First-principles data

## ZrSnTe4, sheet, +0.8% biaxial strain in its plane
DFT (PBEsol) results
E_strain: 1.021 meV per atom
average in-plane stress (tensile positive): 0.447 N/m

## Rb2ClBr (P4/mmm), +1.5% biaxial strain in the (001) plane
DFT (PBE) results
remark: without LO-TO splitting
top zone-centre optical mode: 117 cm^-1

## quartz (SiO2) (P3221), at 3 GPa
GLLB-SC results
remark: doubtful
harmonic average of the effective mass of holes over crystal directions: 3.197 m0

## monoclinic CdZn2SSe2 (Cm), +1% uniaxial strain along [100]
DFT (PBE) results
atomic volume: 24 Å³ per atom

## monoclinic SrCr2Ga2O7 (C2/c)
PBE+U results
largest single-site spin moment (m_max): 2.920 Bohr magnetons

## Sr3ZrTi2O9 (P4/mmm), on the lattice of Ba3ZrTi2O9
DFT (PBE) results
calculated lowest direct bandgap: 2.062 eV

## CaF2-type NiSi2, +3% uniaxial strain along [001], other dimensions held
DFT (r2SCAN) results
softest optical mode frequency at q = 0 (negative if unstable): 294.2 cm^-1

## B33 ZrNi, -2.4% biaxial strain in the (001) plane
PET-OMAD-S (machine-learned potential) results
atomic volume: 16 Å³ per atom
observed: unstrained ZrNi (Cmcm): volume 16.65 Å³/atom (diffraction)

## NbSTe (P-3m1)
optB88-vdW results
atomic volume: 24 Å³ per atom

## orthorhombic NbVO4 (Cmmm), +0.75% biaxial strain in the (001) plane
DFT (PBEsol) results
remark: not the ground state; doubtful
mean density of states in a window of roughly ±0.4 eV centred on EF: 0.674 states/eV per atom

## tetragonal Mg2ZnO3 (I4/mmm), -0.8% uniaxial strain along [100]
DFT (PBEsol) results
E_strain: 0.581 meV per atom
tension-positive uniaxial stress: -2.231 GPa

## rutile GeO2 (P42/mnm), -1% biaxial strain in the (100) plane
DFT (r2SCAN) results
c-axis lattice parameter: 2.849 angstrom
calculated density: 6.253 g/cm3
average nearest-neighbour interatomic distance: 1.872 angstrom
shortest Ge–neighbor distance in the first coordination shell: 1.872 angstrom
distance from Ge to its farthest first-shell neighbor: 1.910 angstrom
perpendicular strain ε⊥ along the (100) normal: 1.105 %
observed: unstrained GeO2 (C4 (rutile) type, P42/mnm): a = 4.4, c = 2.87 Å; unstrained GeO2 (α, tetragonal, P42/mnm): density 6.239 g/cm³ (293 K)